r²SCAN predicts that Th2Tc2C3 in C2/m, No. 12 has a modulus of elasticity in shear of 81 GPa and an elastic modulus of 208 GPa. r²SCAN gives Si2C6H18S in C2/c a modulus of elasticity in shear of 2 GPa and an elastic modulus of 5 GPa. r²SCAN predicts that Si2Se in Cmcm, No. 63 has a modulus of elasticity in shear of 21 GPa and an elastic modulus of 50 GPa. r²SCAN predicts that gamma-Ca2SiO4 in Pnma, No. 62 has a modulus of elasticity in shear of 53 GPa and an elastic modulus of 135 GPa. Measurements on Ca2SiO4 (phase not stated) find a Young's modulus of 140 GPa. r²SCAN gives HoFe5Al7 in Imm2, No. 44 a modulus of elasticity in shear of 87 GPa and an elastic modulus of 211 GPa. r²SCAN gives Ta2Ni3Ga in P63/mmc, No. 194 a modulus of elasticity in shear of 95 GPa and an elastic modulus of 249 GPa. r²SCAN predicts that Ta4NiGa in P4/nbm, No. 125 has a modulus of elasticity in shear of 115 GPa and an elastic modulus of 291 GPa. r2SCAN+rVV10 predicts that Bi2SeS2 in R-3m, No. 166 has a modulus of elasticity in shear of 21 GPa and an elastic modulus of 52 GPa. r²SCAN predicts that Ir3Sn7 in Im-3m, No. 229 has a modulus of elasticity in shear of 73 GPa and an elastic modulus of 185 GPa. r²SCAN predicts that Y2MnAl3 in R-3m, No. 166 has a modulus of elasticity in shear of 60.8 GPa and an elastic modulus of 145 GPa. r2SCAN+rVV10 gives SnGe3Te4 in Pm-3m, No. 221 a modulus of elasticity in shear of 41.4 GPa and an elastic modulus of 98 GPa. Experimentally, SnGe3Te4 (alloy, R3m) has a shear modulus of 16.5 GPa (resonant ultrasound spectroscopy at room temperature) and a Young's modulus of 42.9 GPa (resonant ultrasound spectroscopy at room temperature). r²SCAN predicts that CoNiSi in Pnma, No. 62 has a modulus of elasticity in shear of 94 GPa and an elastic modulus of 246 GPa. r²SCAN predicts that Mg3HgTe4 in P-43m, No. 215 has a modulus of elasticity in shear of 13 GPa and an elastic modulus of 36 GPa. r2SCAN+rVV10 predicts that Lu2Se2S in Fddd, No. 70 has a modulus of elasticity in shear of 36 GPa and an elastic modulus of 88 GPa. r²SCAN predicts that wadsleyite (Mg2SiO4) in Imma, No. 74 has a modulus of elasticity in shear of 115 GPa and an elastic modulus of 283 GPa. When it is measured, the shear modulus is 114 GPa (β, 300 K). When Mg2SiO4 (Pnma) is measured, the Young's modulus is 198 GPa (296 K, from the bulk modulus and Poisson's ratio measured by Chung). r2SCAN+U predicts that BaYFe2O5 in Pmma, No. 51 has a modulus of elasticity in shear of 62 GPa and an elastic modulus of 163 GPa. r²SCAN gives CeB2C in R-3m, No. 166 a modulus of elasticity in shear of 125 GPa and an elastic modulus of 296 GPa. r²SCAN predicts that GdNi3Al9 in R32, No. 155 has a modulus of elasticity in shear of 86 GPa and an elastic modulus of 205 GPa. r2SCAN+rVV10 predicts that Ti5In2Sb in I4/mmm, No. 139 has a modulus of elasticity in shear of 69 GPa and an elastic modulus of 173 GPa. r²SCAN gives A15 V3Ir a modulus of elasticity in shear of 135 GPa and an elastic modulus of 344 GPa. r²SCAN predicts that Cd2Ge2As3N in C2, No. 5 has a modulus of elasticity in shear of 32.9 GPa and an elastic modulus of 86 GPa. r2SCAN+rVV10 predicts that Na2CuAs in Cmcm, No. 63 has a modulus of elasticity in shear of 22 GPa and an elastic modulus of 55 GPa. r²SCAN predicts that KNOF2 in Pnma, No. 62 has a modulus of elasticity in shear of 9 GPa and an elastic modulus of 23 GPa. r2SCAN+U gives Na3Fe(BO3)2 in P21/c, No. 14 a modulus of elasticity in shear of 42 GPa and an elastic modulus of 104 GPa.